DFT-HSE06 run on Cd2SeTe(11-20) surface in P3m1, 6.8-Å-thick slab finished: calculated band-gap energy = 2.4 eV
HSE06@PBE run on strontium chloride in P-62m finished: calculated band-gap energy = 6.2 eV; vs observed: SrCl2 (Fm-3m): band gap 7.5 eV (Cl K and L2)
DFT-r2SCAN run on Ni3O4 in Fd-3m finished: calculated band-gap energy = 0.0 eV
DFT-HSE06 run on GeSiO4 in P21212 finished: calculated band-gap energy = 4.8 eV
DFT-PBEsol run on Al2NP(11-20) surface in P3m1, 15.7-Å-thick slab finished: calculated band-gap energy = 0.5 eV
DFT-PBE run on FeSe, sheet finished: calculated band-gap energy = 0.0 eV
DFT-r2SCAN run on NbVO5(100) surface in Pmn21, 3.7-Å-thick slab finished: calculated band-gap energy = 2.7 eV
HSE06@PBE run on hafnium germanate(100) surface in Cmmm, 13.0-Å-thick slab finished: calculated band-gap energy = 2.8 eV
DFT-r2SCAN run on lithium indium telluride in I4/mcm finished: calculated band-gap energy = 0.7 eV; vs observed: LiInTe2 (tetragonal, I-42d): band gap 1.5 eV (direct)
revPBE run on FePtSi2(001) surface in P21, 14.0-Å-thick slab (remark: doubtful) finished: calculated band-gap energy = 0.0 eV
DFT-PBE run on thortveitite (scandium disilicate), (110) surface, 5.1-Å-thick slab finished: calculated band-gap energy = 3.6 eV
DFT-r2SCAN run on HfWO4(010) surface in Cmmm, 10.4-Å-thick slab finished: calculated band-gap energy = 0.0 eV
DFT-HSE06 run on sodium bismuth sulfide in R-3m finished: calculated band-gap energy = 2.1 eV; vs observed: NaBiS2 (alloy, Fm-3m): band gap 1.4 eV (nanostructure, optical absorption)
DFT-r2SCAN run on alpha-germanium selenide in Pnma finished: calculated band-gap energy = 0.8 eV; vs observed: band gap 1.2 eV (optical)
DFT-PBEsol run on VC, (001) film, about 8 Å thick, with Zr for the outermost V finished: calculated band-gap energy = 0.0 eV
PBE+D3(BJ) run on BaMg2Tl in Fm-3m finished: calculated band-gap energy = 0.0 eV
HSE06@PBE run on MgZnO2, slab cut parallel to the (110) plane, t_film ≈ 8 Å, surface ∥ parent {100}_cubic finished: calculated band-gap energy = 3.0 eV
DFT-r2SCAN run on IrCoNiSi6(100) surface in I4mm, 7.7-Å-thick slab finished: calculated band-gap energy = 0.0 eV
DFT-PBE run on CdZnSSe(11-20) surface in P3m1, 6.2-Å-thick slab finished: calculated band-gap energy = 2.0 eV; vs observed: Cd0.5Zn0.5S0.5Se0.5 (wurtzite, P63mc): band gap 2.45 eV (film, 300 K, optical transmission)